Calculated properties

With r²SCAN, we obtain for the (031) face of NdAg6Zn6 in Immm a specific surface energy of 1.08 J/m^2. Calculations on the (110) face of antiperovskite Sc3AlC with GGA-PBEsol yield a specific surface energy of 1.89 J/m^2. Calculations on the (213) surface of In4Sb3Se in I-42m with r²SCAN+rVV10 yield a specific surface energy of 0.42 J/m^2. With r²SCAN, we obtain for Zr5Rh2In4 in Pbam a calculated energy gap of 0.00 eV. Calculations on MnPtBe2 in Fm-3m with r²SCAN yield a largest atom-resolved magnetic moment of 3.49 μB, a net magnetization of 0.92 T, an absolute spin polarisation at the Fermi level of 38 % and an energy change from FM to the most stable non-FM ordering of 172 meV per magnetic atom. Calculations on Ni3Ge2 in R-3m with r²SCAN yield a ρ_calc of 8.24 g cm⁻³, an energy relative to competing phases of 6 meV per atom, an atomisation energy per atom of 4.61 eV per atom and a DOS at EF of 0.60 per eV per atom. With r²SCAN, we obtain for Mg3PaN4 in P2/c a rigidity modulus of 76 GPa and a modulus of elasticity in tension of 195 GPa. Calculations on CaMg4Zn in P63/mmc with r²SCAN yield a mean formation energy of a set of vacancies of 0.98 eV. With r²SCAN+rVV10, we obtain for bixbyite In2O3 in Ia-3 a mean atomic volume of 13.0 Å³ per atom. In the lab, it shows a volume of 12.94 Å³/atom (diffraction). Calculations on Ba3In2O5ClF in I4mm with the study of doping limits (r²SCAN, against HSE06's band edges) yield a p-type doping limit above the VBM of 0.67 eV and an n-type doping limit below the conduction band minimum of 0.28 eV. With r²SCAN+rVV10, we obtain for LiMg8Ge4 in Pm-3m a ρ_calc of 3.09 g cm⁻³, an energy relative to competing phases of 60 meV per atom, an atomisation energy per atom of 2.77 eV per atom and a DOS at EF of 0.22 per eV per atom. With HSE06 (on a learned potential's structures, which DFT didn't relax again where its forces were small, with any size correction from that potential's own relaxations, and in HSE06's lattice), we obtain for wolframite-type MgMoO4 (remark: here with no correction for the supercell's size) an activation energy for oxygen migration by the vacancy mechanism along the most favourable path, calculated with HSE06 of 1.09 eV. Calculations on NaAlW2O8 in C2/c with r²SCAN+U yield a calculated lowest direct bandgap of 5.14 eV and a calculated band-gap energy (incl. SOC) of 5.06 eV. Calculations on TiV2O7 in Pa-3 with DD-r²SCANH yield a calculated energy gap of 4.07 eV. With r²SCAN, we obtain for Ba8Ta7O24 in P3m1 a rigidity modulus of 62 GPa and a modulus of elasticity in tension of 160 GPa. With r²SCAN, against HSE06's band edges, we obtain for a H interstitial defect (H_i) in hexagonal CdTe in P63mc an EC − ED of 0.36 eV, a distance of the deepest charge transition level from the closer band edge of 0.36 eV, an acceptor level above the VBM of 1.19 eV and a ΔE_form(H_i, q = +1) at the VBM of 1.01 eV. With r²SCAN, we obtain for GdFe2Si2 in I4/mmm a B0 of 126 GPa. With r²SCAN, we obtain for LuAuGe in P63mc a rigidity modulus of 49 GPa and a modulus of elasticity in tension of 127 GPa. Calculations on Ag2CuPS4 in I-4 with a search for surface states (r²SCAN) (remark: may differ on a face or cut of like energy) yield a calculated extent of unoccupied surface states into the band gap of 0.00 eV, a calculated band gap narrowing due to occupied surface states of 0.00 eV and a calculated total extent of surface states into the band gap of 0.00 eV. With HSE, we obtain for Ga4SnO8 in C2/m a calculated energy gap of 4.05 eV. With r²SCAN+rVV10, we obtain for Sr2(CN2)F2 in Cmce a ΔEf of -2.41 eV per atom. With r²SCAN, we obtain for ordered CdTe0.2Se0.8 in R3m a net spin moment of 0.00 μB per atom. With HSE06 with spin-orbit coupling where it matters, at 300 K, we obtain for Ba8Ti3Nb4O24 in P3m1 a conduction-band DOS effective mass from HSE06 of 1.38 m0. With DD-RSH-CAM with spin-orbit coupling, we obtain for AgCd2InS4 in I-42m a calculated Eg^dir − Eg (DD-RSH-CAM) of 0.00 eV. With GGA-PBEsol, we obtain for wadsleyite (Mg2SiO4) (compare: structure) an Eg (PBEsol) of 4.62 eV. In experiments on Mg2SiO4 (forsterite, Pnma), the band gap is 8.7 eV (300 K, normal-incidence specular reflectance). Calculations on CuC32N8F16 in P-1 with r²SCAN yield a ΔEf of -0.45 eV per atom. With OFR2, we obtain for Ti4C3N in Pm-3m a mean atomic volume of 9.9 Å³ per atom. Calculations on the (100) face of Hg2CdSeS2 in Cmc21 with r²SCAN+rVV10 yield a specific surface energy of 0.29 J/m^2. Calculations on calcite-type AlBO3 in R-3c (gap: HSE06, wavelength: 193, thickness: 500) with r²SCAN with independent particles and HSE06's gap yield a polarization-dependent absorption edge shift of 0.11 eV, an abs. coeff. (193 nm) of 0.00 per μm, a theoretical maximum solar cell efficiency for a film 500 nm thick of 0.0 %, an ion-clamped dielectric constant within the independent-particle approximation (IPA) of 2.92 and a V-number of 92.9. With r²SCAN, we obtain for BaTiN2 in P4/nmm a rigidity modulus of 49 GPa and a modulus of elasticity in tension of 129 GPa. With HSE, we obtain for BeCdGe2P4 in I-4 a calculated lowest direct bandgap of 2.01 eV and a calculated band-gap energy (incl. SOC) of 1.68 eV. With r²SCAN, against HSE06's band edges, we obtain for a Cu interstitial defect (Cu_i) in K2NiF4-type Ca2SiO4 an EC − ED of 0.70 eV, a distance of the deepest charge transition level from the closer band edge of 1.11 eV and an acceptor level above the VBM of 5.43 eV.